DFT results

beta-BiI | HSE06@PBE | calculated electronic band gap 1.17 eV [measured: band gap = 0.12 eV (at 316 K, by angle-resolved photoemission, on a single crystal)]
pyrite-type HInO2, P213 starting geometry | LDA | formation energy per atom -1.73 eV per atom
tetragonal FePtNi2 in P4mm | MACE-MPA-0 (machine-learned potential) | bulk modulus K 211 GPa
tetragonal HfZrSiGeO8 in I-4m2, ε_[110] = -3%, uniaxial | HSE06@PBE | calculated lowest direct band-gap energy E_dir 6.644 eV